formula & space group & case & method & calculated Eg [eV] & experiment \\
\hline
ZrNb2N(100) slab & P4/nmm & 4.9 Å slab & DFT (LDA) & 0.0 & - \\
ReFe & Pmma & - & HISS & 0.0 & - \\
KLaS2(11-20) slab & R-3m & 12.7 Å slab & hybrid DFT (HSE06) & 3.3 & KLaS2 (R-3m): band gap 3.82 eV (doped, band edge in photoluminescence excitation) \\
TiZnBi & - & (001) film, about 14 Å thick ({001} on the underlying tetragonal axes), with As for the outermost Bi & hybrid DFT (HSE06) & 0.0 & - \\